Q: What does DFT (r2SCAN) give for LiMn₂PdN (P4/mmm)?
A: The average volume per atom is 12.0 A^3/atom.

Q: What does hybrid DFT (HSE06) give for KAgF₄ (I4/mcm)?
A: The average volume per atom is 17.4 A^3/atom.
When KAgF4 (I4/mcm) is measured, the volume is 16.17 Å³/atom (diffraction).

Task: estimate the DFT (r2SCAN) result for SrEuNI (C2/m).
Answer: average volume per atom 26.0 A^3/atom

Q: What does DFT (PBE) give for Hf3Ni3Sb4 (I-43d)?
A: The average volume per atom is 18.9 A^3/atom.

Q: What does DFT (r2SCAN) give for RhSbO₄ (P4̄2₁m)?
A: The average volume per atom is 11.2 A^3/atom.

Q: What does DFT (PBE) give for BaIn4Sb4 (P-3m1)?
A: The average volume per atom is 36.8 A^3/atom.

Q: What does r²SCAN+U give for LiCrGeO₄ (Pnma)?
A: The average volume per atom is 10.1 A^3/atom.

Task: estimate the DFT (PBE) result for Pu2C3-type Y₂C₃.
Answer: average volume per atom 14.0 A^3/atom

Task: estimate the DFT (PBE) result for Li₂AlBS₄ (P2₁).
Answer: average volume per atom 17.6 A^3/atom

Q: What does hybrid DFT (HSE06) give for orthorhombic BaF2 (Pnma)?
A: The average volume per atom is 18.2 A^3/atom.
Experimentally, BaF2 (Fm-3m) has a volume of 19.86 Å³/atom (diffraction).

Q: What does DFT (r2SCAN) give for Gd2O (R-3m)?
A: The average volume per atom is 21.6 A^3/atom.

Task: estimate the DFT (PBE) result for LiCuO₂ (C2/m).
Answer: average volume per atom 9.8 A^3/atom